formula	symmetry	case	theory	remark	result	measured
M-NbYO4	-	neutral yttrium antisite on the niobium site (Y(Nb)), calculated in a cell of 24 atoms	r²SCAN	-	calculated widest gap near the Fermi level 3.132 eV; calculated gap between filled and empty levels 0.711 eV	undoped NbYO4 (monoclinic fergusonite, C2/c): band gap = 4.55 eV (powder, UV-vis diffuse reflectance)
MnWO4	P2/c	-	r²SCAN	-	calculated band gap 1.1 eV	-
GaB2N2As	Cm, monoclinic	-	DFT-LDA	-	volume 10 Å³/atom	-
TaZrC2	P4/mmm, tetragonal	neutral zirconium vacancy (V(Zr)), calculated in a cell of 32 atoms	GGA-PBE	-	density of states within about 0.4 eV of the Fermi level 0.270 states/eV per atom	-
bcc W	-	(111) face, 4.6 Å thin film	revPBE	doubtful	density of states within about 0.2 eV of the Fermi level 0.602 states/eV per atom	-
NiSi	Pmmn, orthorhombic	(010) face, 6.5 Å thin film	PW91	doubtful: it includes the strain energy of another functional's geometry	surface energy 1.6 J/m2	-
Al3Ga3N3As2P	P31m, trigonal	-	r²SCAN	-	density of states within about 0.4 eV of the Fermi level 0.092 states/eV per atom	-
AlIn2Sb3	I-4m2, tetragonal	neutral antimony antisite on the indium site (Sb(In)), 30-atom supercell, referenced to the pure elements	GGA-PBE	doubtful: it includes the strain energy of another functional's geometry	defect formation energy 1.6 eV	-
rock salt NaCl	-	neutral sodium vacancy (V(Na)), 54-atom supercell, Cl-rich conditions	PET-OMat-S (machine-learned potential)	-	defect formation energy -1.2 eV	-
β1-ZnNi	-	(110) face, 5.8 Å thin film	WC	doubtful: it includes the strain energy of another functional's geometry	surface energy 1.9 J/m2	-
Ge3Si	C2/m	(100) surface, 6.5 Å film, hydrogen-capped	MACE-MPA-0 (machine-learned potential)	-	surface energy relative to the bulk and H2 molecules 0.267 J/m²	-
zinc-blende AlAs	F-43m	(110) surface, 14.1 Å film	GGA-PBE	-	calculated band gap 0.9 eV	bulk AlAs (cubic, F-43m): band gap = 2.16 eV (indirect)
Nb2O5	P2_1/m, monoclinic	free-standing 2D crystal, 2L	PBE+D3(BJ)	-	mean electron mass 0.73 m_e	-
WGeSi	I4mm	(110) surface, 9.3 Å film	optB86b-vdW	-	density of states within about 0.2 eV of the Fermi level 0.631 states/eV per atom	-
P-AuBr	-	free-standing 2D crystal, 2L	HSE	-	electron affinity 3.4 eV	-
ordered Ge0.5Si0.5O2	C222_1, orthorhombic	(110) face, 15.0 Å thin film	r²SCAN	-	ionization energy 8.6 eV	-
WNbSe4	P-6m2, hexagonal	phosphorus incorporated on the selenium sublattice (P(Se)) (next to 3 W), P doping level: 25%	rVV10	doubtful	density of states within about 0.4 eV of the Fermi level 0.667 states/eV per atom	-
ordered Ta0.5Nb0.5Se4	P422, tetragonal	-	PET-OMAD-S (machine-learned potential)	-	energy of formation -0.6 eV/atom	-
ordered PdTe0.5Se1.5	P2_1, monoclinic	-	rev-vdW-DF2	-	lattice constant a 6.294 Å; lattice constant b 6.367 Å; lattice constant c 6.392 Å; density 7.488 g/cm³; mean distance to the nearest neighbour 2.575 Å; β of the conventional cell 91.21 °	-
GaAlN2	R-3m	neutral Al vacancy, 32-atom cell	GGA-PBEsol	-	mean outward shift of the defect site's first shell of neighbours 0.103 Å; largest shift of a host atom 0.115 Å	-
ordered W0.5Mo0.5Ge0.5Si1.5	Amm2, orthorhombic	-	PW91	doubtful: it includes the strain energy of another functional's geometry	energy of formation -0.3 eV/atom	-
Bi2Te3-type In2Te3	R-3m	-	PBE+D3(BJ)	-	density of states within about 0.4 eV of the Fermi level 0.342 states/eV per atom	-
Sb	-	(0001) film, about 11 Å thick, with Bi for the outermost Sb	GGA-PBEsol	-	mean distance to the nearest neighbour 2.950 Å; height between the outermost atoms 9.014 Å; distance from a replaced site to the nearest atom of the rest of the film 2.969 Å	-
Heusler SnAg2Li	-	(110) face, 6.9 Å thin film	GGA-PBE	-	density of states within about 0.2 eV of the Fermi level 0.393 states/eV per atom	-